First-principles data

Compound; Space group; System; measured; Method; Remark; Result
NaC; I41/acd; (110) surface, 11.8 Å film; -; AM05; doubtful: it includes the strain energy of another functional's geometry; surface energy 0.46 J/m²
HfTaNbC₃(110) surface; I4mm, No. 107; t_film = 6.8 Å; -; rSCAN; doubtful: it includes the strain energy of another functional's geometry; surface energy 1.59 J/m²
zinc germanium dinitride; R3m, No. 160; point defect Ag_{Zn}, dopant: Ag, 14.3%; -; DFT-PBE; -; "net spin moment of the cell 0.938 μB; largest spin moment on one atom 0.145 μB"
SnGe₉Si₂; P3m1, No. 156; neutral point defect Sn_{Ge} (site 5 of 9), 36-atom supercell, elemental reference states; -; DFT-PBEsol; -; defect formation energy 0.24 eV
ordered Cd₀.₅Mg₀.₅Te(112̄0) surface; P3m1, No. 156; t_film = 9.3 Å; -; DFT (r2SCAN); -; calculated band gap 2.45 eV
hcp elemental potassium(0001) surface; -; t_film = 11.7 Å; K (Im-3m): work function 2.3 eV; DFT-PBE; -; work function 2.46 eV
TaVTe₅Se₃; P1, No. 1; -; -; TPSS; doubtful: it includes the strain energy of another functional's geometry; energy of mixing from TaVTe8 and TaVSe8 in the P422 structure -6.693 meV/atom
Cd4Zn2Se3Te3; Cm; -; -; TPSS; doubtful: it includes the strain energy of another functional's geometry; energy of formation -0.49 eV per atom
Al₂Ge₂O₇(001) surface; C2/c, No. 15; t_film = 13.7 Å; -; r2SCAN+rVV10; doubtful: it includes the strain energy of another functional's geometry; surface energy 1.57 J/m²
B2 AgSc(110) surface; -; t_film = 14.4 Å; -; DFT-PBEsol; -; "mean distance to the nearest neighbour 2.855 Å; distance between the film's outermost nuclei 12.01 Å; shortest distance between two atoms 2.811 Å"
WMoS₂Se₂; Cm, No. 8; -; -; PBE+D3(BJ); -; energy of formation -0.80 eV per atom
YScTaNbO₈; C2, No. 5; -; -; DFT-PBE; -; energy of formation -3.16 eV per atom